Simulation summary

1. CuInS2 (copper indium sulfide) (R3m, no. 160): PET-OMat-S+D3(BJ) (machine-learned potential) atomic volume 20.8 Å³ per atom [experimental value: CuInS2 (I-42d): volume = 21.22 Å³/atom (diffraction)]
2. ClPbTeTl (R3m, no. 160): r2SCAN meta-GGA reciprocal of the direction-averaged inverse hole effective mass 0.398 m_0
3. GeO4Si (P1, no. 1), at 6 gigapascals: r2SCAN meta-GGA (remark: without LO-TO splitting) highest phonon wavenumber at q = 0 (without LO–TO splitting) 1123 cm^-1
4. Na2Ni2PdSe4 (C2/m): HSE06 hybrid DFT formation energy -0.75 eV/atom
5. TaNb3B4 (Cm): HSE06 hybrid DFT atomic volume 11.2 Å³ per atom
6. BaMgO2 (P4/nmm): HSE06+BSE BSE refractive index at 589 nm 2.089
7. FeGa2Ni5 (I4/mmm, no. 139): GGA-PBEsol atomic volume 11.2 Å³ per atom
8. MoP2V (Pmc21, no. 26): GGA-PBEsol lowest optical phonon frequency at Γ (imaginary shown as negative) 177.7 cm^-1, electron-phonon coupling strength λ 0.490, 300 K electron mean free path 3.275 nm
9. AgGaSr2 (P4/mmm, no. 123): GGA-PBEsol (remark: without LO-TO splitting) highest phonon wavenumber at q = 0 (without LO–TO splitting) 119 cm^-1
10. C6HfTa5 (P-3m1, no. 164): r2SCAN meta-GGA formation energy -0.82 eV/atom
11. CsLiAg2Te2 (P-3m1): SevenNet-0+D3(BJ) (machine-learned potential) atomic volume 28.5 Å³ per atom
12. AsNa3Sb2Sr3 (P-62m, no. 189): rVV10 reciprocal of the direction-averaged inverse hole effective mass 0.216 m_0, polycrystalline shear modulus in the Voigt-Reuss-Hill approximation 22.91 GPa, Young's modulus (Voigt–Reuss–Hill average) 55.32 GPa, elastic stiffness c11 57.62 GPa, elastic stiffness c12 15.91 GPa
13. Ag3Al2GaS6 (P31m): rev-vdW-DF2 (remark: doubtful: it includes the strain energy of another functional's geometry) energy relative to the composition-weighted average of AgAlS2 and AgGaS2 in their P3m1 forms 1.663 meV atom⁻¹
14. Ir3Mn2RhTa2 (Fmmm, no. 69): PET-OMat-S (machine-learned potential) bulk elastic modulus 208 GPa
15. MgMo2Se4 (Fd-3m, no. 227): HISS (remark: not the ground state) total magnetic moment per atom 0.86 μB/atom
16. MgSe (magnesium selenide) (Pmmn, no. 59): DFT-LDA calculated E_g^dir 2.484 eV [experimental value: MgSe (zinc blende, F-43m): band gap = 4.05 eV (300 K)]